Q: What does DFT-HSE06 give for neutral interstitial H (H$_{\mathrm{i}}$) in TiSiC$_2$ [P6$_3$mc, No. 186] (32-atom cell)?
A: The calculated widest gap near the Fermi level is 1.594 eV and the calculated gap between filled and empty levels is 0.000 eV.

Q: What does DFT-HSE06 give for wurtzite CdS [P63mc]?
A: The calculated widest gap near the Fermi level is 2.278 eV and the calculated gap between filled and empty levels is 2.278 eV.
Measurements on it find a band gap of 2.42 eV (wurtzite, at Γ).

Task: estimate the HSE06@PBE result for TeSO$_6$ [R-3, No. 148].
Answer: calculated widest gap near the Fermi level 2.817 eV and calculated gap between filled and empty levels 2.817 eV

Task: estimate the PBE+D3(BJ) result for As substituting for Se in SnSSe [P63mc] (under +0.75% of biaxial strain in the (0001) plane (on the ordered crystal's own axes), 1 in 8).
Answer: calculated widest gap near the Fermi level 0.212 eV
As measured, SnSSe (alloy, P-3m1) has a band gap of 1.59 eV (nanostructure, diffuse reflectance).

Q: What does DFT-PBEsol give for Ag substituting for Si in β-cristobalite SiO2 [I-42d] (1 in 8)?
A: The calculated widest gap near the Fermi level is 4.169 eV and the calculated gap between filled and empty levels is 0.392 eV.
As measured, undoped SiO2 (α-quartz, P3121) has a band gap of 8.9 eV.

Task: estimate the DFT-HSE06 result for Ga$_3$In$_2$As$_5$ [R3m, No. 160].
Answer: calculated widest gap near the Fermi level 0.321 eV and calculated gap between filled and empty levels 0.321 eV
In the lab, Ga0.6In0.4As (alloy, F-43m) shows a band gap of 0.9 eV (polycrystal, direct, n-type, extrapolated to 0 K, optical absorption).

Q: What does HSE06@PBE give for SnGe$_2$Si$_5$ [R3m, No. 160]?
A: The calculated widest gap near the Fermi level is 0.697 eV and the calculated gap between filled and empty levels is 0.697 eV.

Q: What does HSE06@PBE give for BaSrF4 [R-3m]?
A: The calculated widest gap near the Fermi level is 8.569 eV and the calculated gap between filled and empty levels is 8.569 eV.

Q: What does r2SCANh give for Bi2O2Se [I4/mmm]?
A: The calculated widest gap near the Fermi level is 1.372 eV and the calculated gap between filled and empty levels is 1.372 eV.

Q: What does r2SCAN+rVV10 give for ScGe$_2$SbSe$_5$ [P3m1, No. 156]?
A: The calculated widest gap near the Fermi level is 0.714 eV and the calculated gap between filled and empty levels is 0.714 eV.

Q: What does DFT-HSE06 give for neutral interstitial H (H$_{\mathrm{i}}$) in AlInCu$_2$O$_4$ [C2/m, No. 12] (under -0.5% of biaxial strain in the (001) plane (on the ordered crystal's own axes), 32-atom cell) (remark: doubtful)?
A: The calculated widest gap near the Fermi level is 1.428 eV.

Q: What does HSE06+D3(BJ)-ATM give for Cu substituting for Zn (site 5 of 5) in MgZn5O6 [Cm] (1 in 15)?
A: The calculated widest gap near the Fermi level is 2.753 eV, the calculated gap between filled and empty levels is 2.753 eV, the net spin moment of the cell is 1 μB and the largest spin moment on one atom is 0.764 μB.

Task: estimate the DFT-PBE result for 9R-ZnS.
Answer: calculated widest gap near the Fermi level 2.050 eV and calculated gap between filled and empty levels 2.050 eV
Experiment gives ZnS (phase not stated) a band gap of 3.54 eV (298 K).

Q: What does DFT-HSE06 give for HfTiS4 [Cmmm]?
A: The calculated widest gap near the Fermi level is 0.625 eV and the calculated gap between filled and empty levels is 0.625 eV.

Q: What does DFT-PBEsol give for a neutral S vacancy in wurtzite MgS [P63mc] (under +1.6% of biaxial strain in the (0001) plane, 36-atom cell)?
A: The calculated widest gap near the Fermi level is 2.003 eV and the calculated gap between filled and empty levels is 2.003 eV.

Task: estimate the DFT-PBE result for a B-for-C substitution (B$_{\mathrm{C}}$) (site 5 of 5) in SnSi$_4$C$_5$ [R3m, No. 160] (1 in 15).
Answer: calculated widest gap near the Fermi level 1.216 eV and calculated gap between filled and empty levels 0.000 eV

Task: estimate the DFT-PBEsol result for a Sb-for-Sn substitution (Sb$_{\mathrm{Sn}}$) (site 2 of 2) in Sn$_2$GeSiO$_8$ [Cmm2, No. 35] (1 in 8).
Answer: calculated widest gap near the Fermi level 1.085 eV and calculated gap between filled and empty levels 0.000 eV

Task: estimate the DFT-PBEsol result for a neutral vacancy on the O sublattice (V$_{\mathrm{O}}$) in rutile GeO$_2$ [P4$_2$/mnm, No. 136] (24-atom cell).
Answer: calculated widest gap near the Fermi level 1.277 eV and calculated gap between filled and empty levels 1.277 eV
Measurements on undoped GeO2 (rutile, P42/mnm) find a band gap of 4.6 eV.

Task: estimate the PBE0 result for TiFeLiO$_4$ [C2, No. 5].
Answer: calculated widest gap near the Fermi level 3.923 eV, calculated gap between filled and empty levels 3.923 eV and largest spin moment on one atom 4.133 μB

Q: What does DFT-PBEsol give for a Mo-for-Si substitution (Mo$_{\mathrm{Si}}$) (site 2 of 5) in SiC [P3m1, No. 156] (1 in 20) (remark: doubtful: the moment doesn't fit the electron count, so bands are partly filled on this k-mesh)?
A: The calculated widest gap near the Fermi level is 1.170 eV and the calculated gap between filled and empty levels is 0.000 eV.
When undoped SiC (α, P63mc) is measured, the band gap is 2.9 eV (indirect, approximate).

Task: estimate the mBJ result for a N-for-O substitution (N$_{\mathrm{O}}$) (site 5 of 6) in YLa$_3$O$_6$ [Cm, No. 8] (8.33% N) (remark: doubtful).
Answer: calculated widest gap near the Fermi level 2.303 eV

Q: What does LAK give for a neutral Hg-on-Zn antisite (site 1 of 6) in HgZn3S4 [P3m1] (48-atom cell)?
A: The calculated widest gap near the Fermi level is 1.470 eV and the calculated gap between filled and empty levels is 1.470 eV.

Q: What does HSE03 give for InScSiGeO$_7$ [P1, No. 1]?
A: The calculated widest gap near the Fermi level is 4.912 eV and the calculated gap between filled and empty levels is 4.912 eV.

Q: What does HSEsol give for Sn$_3$GeO$_8$ [Cmmm, No. 65]?
A: The calculated widest gap near the Fermi level is 2.708 eV and the calculated gap between filled and empty levels is 2.708 eV.

Task: estimate the DFT-PBEsol result for AlBP$_2$ [R3m, No. 160] (remark: doubtful: the k-points may have missed a band edge, or a crossing of bands).
Answer: calculated widest gap near the Fermi level 0.460 eV and calculated gap between filled and empty levels 0.460 eV

Q: What does DFT (LDA) give for SnCs$_2$BrI$_5$ [I4mm, No. 107]?
A: The calculated widest gap near the Fermi level is 1.918 eV and the calculated gap between filled and empty levels is 0.019 eV.
In experiments on SnCs2BrI5 (alloy, Fm-3m), the band gap is 1.38 eV (film, optical absorption edge).

Task: estimate the HSE03 result for Zn$_2$MgO$_3$ [P3m1, No. 156].
Answer: calculated widest gap near the Fermi level 2.721 eV and calculated gap between filled and empty levels 2.721 eV
Experimentally, Zn2MgO3 (alloy, P63mc) has a band gap of 3.99 eV (film, optical transmission).

Task: estimate the HSE03 result for ZnLiSb [F-43m, No. 216].
Answer: calculated widest gap near the Fermi level 1.328 eV and calculated gap between filled and empty levels 1.328 eV

Task: estimate the DFT-r2SCAN result for a neutral native Li interstitial (Li$_{\mathrm{i}}$) in VLi$_5$P$_2$O$_9$ [I4/mcm, No. 140] (34-atom cell).
Answer: calculated widest gap near the Fermi level 2.837 eV and calculated gap between filled and empty levels 0.000 eV

Task: estimate the HSEsol result for neutral antisite Ge on the Si sublattice (Ge$_{\mathrm{Si}}$) in Mg$_2$GeSiO$_6$ [R3, No. 146] (40-atom cell).
Answer: calculated widest gap near the Fermi level 6.086 eV and calculated gap between filled and empty levels 6.086 eV

Q: What does DFT-PBEsol give for GaN [Cmc21] (under +1.2% of biaxial strain in the (11-20) plane)?
A: The calculated widest gap near the Fermi level is 1.780 eV and the calculated gap between filled and empty levels is 1.780 eV.
In experiments on unstrained GaN (wurtzite, P63mc), the band gap is 3.39 eV (298 K).

Task: estimate the PBE+D3(BJ) result for a Te-for-S substitution (Te$_{\mathrm{S}}$) (site 5 of 5) in Hf$_3$S$_5$Se [P3m1, No. 156] (1 in 20).
Answer: calculated widest gap near the Fermi level 0.476 eV and calculated gap between filled and empty levels 0.476 eV
Experiment gives undoped Hf3S5Se (alloy, P-3m1) a band gap of 1.73 eV (300 K, optical absorption edge).